orthorhombic SnK (Cmcm) / r²SCAN / N(E) within ~0.2 eV of EF 0.450 states/eV per atom / Drude plasma energy ħω_p averaged over directions 2.482 eV / direction-averaged resistivity scaling figure of merit (ρ0λ) 39.80 10⁻¹⁶ Ω m²
tetragonal Hf2Ge (I4/mcm), +1.5% (001) biaxial strain, out-of-plane dimension fixed / GGA-PBEsol / average nearest-neighbor distance ⟨dNN⟩ 2.767 Å / shortest Hf–neighbor distance in the first coordination shell 2.835 Å / longest center-to-vertex distance in the Hf coordination polyhedron 3.551 Å
rhombohedral GaScY2N4 (R-3m) / DFT-LDA / formation enthalpy -1.64 eV per atom
trigonal MoTiN (P3m1) / PET-OMat-S (machine-learned potential) / wavenumber of the lowest-lying optical phonon at the Brillouin zone centre (negative if imaginary) 169.7 1/cm
SiC (P3m1) / GW (G0W0 from PBE) / theoretical band gap 2.63 eV; vs experiment: SiC (4H, P63mc): band gap = 3.3 eV
tetragonal Bi2YO4I (P4/mmm) / PET-OMat-S (machine-learned potential) / volume per atom 18.9 Å^3/atom; vs experiment: volume = 18.14 Å³/atom (diffraction)
orthorhombic SiSn (Imm2) / r²SCAN / volume per atom 28.6 Å^3/atom
rhombohedral SnInAg (R3m) / GGA-PBEsol / single-crystal elastic constant C44 0.92 GPa